We ran DFT-LDA on the (10-10) surface of wurtzite AlAs (P63mc) (13.8 Å film) and found that its calculated band gap is 1.4 eV. When bulk AlAs (phase not stated) is measured, the band gap is 2.24 eV (4 K).

When a sheet of hafnium titanium sulfide (Hf₂TiS₆) (C2/m) (1-layer slab) is calculated with PBE+D3(BJ), the cleavage energy is 0.4 J/m2.

We ran PBEsol+U on perovskite RbMnF₃ (remark: not the ground state) and found that its magnetic moment is 1.0 μB/atom.

We ran r²SCAN on the (101̄0) facet of wurtzite CdS (d_slab = 10.9 Å) and found that its ionization potential is 6.2 eV. As measured, CdS (P63mc) has an ionisation energy of 7.26 eV (photoemission).

We ran r²SCAN on Mg₄ZnS₃Se₂ (Cm) and found that its hole mass (harmonic mean over directions) is 0.881 m_e.

We ran GGA-PBE on L12 CuPt₃ (Pm3̄m) and found that its formation energy is -0.1 eV/atom.

When a neutral Se vacancy in K2Se (I4/mmm) (under +1.5% of biaxial strain in the (001) plane, 24-atom cell) is calculated with HSE06@PBE, the calculated widest gap near the Fermi level is 2.076 eV and the calculated gap between filled and empty levels is 0.820 eV.

We ran GGA-PBE on Ta₃GeSi₅ (C2) and found that its density of states within about 0.2 eV of the Fermi level is 0.372 states/eV per atom.

We ran GGA-PBE on the (0001) surface of δ-Ni2Al3 (P-3m1) (9.8 Å film) and found that its work function is 4.1 eV.

When the neutral N self-interstitial in GeSi₅N₈ (Pm) (supercell size: 28 atoms, reference: pure elements) is calculated with GGA-PBE, the formation energy is 5.2 eV.

We ran PBE+D3 on a sheet of In₂SeS (P6₃mc) (3-layer slab) (remark: doubtful) and found that its electron affinity is 4.5 eV.

When Hf substituting for Ti in ZrTi2N3 (I4/mmm) (1 in 10) is calculated with PET-OMat-S (machine-learned potential), the substitution energy is -0.2 eV.

We ran GGA-PBEsol on WMoGeSi₃ (Amm2) and found that its volume is 14 Å³/atom.

We ran PET-OMat-S (machine-learned potential) on a sheet of Sn2Ge2Se5S3 and found that its energy of mixing from SnGeSe4 and SnGeS4 as such sheets is 0.789 meV/atom.

We ran GGA-PBEsol on NaCl-type SrSe and found that its highest zone-centre vibration of the computed cell is 149.1 cm⁻¹.

When the (100) facet of indium scandium oxide (InScO₃) (C2/m) (d_slab = 17.5 Å) is calculated with GGA-PBE, the ionization potential is 6.1 eV.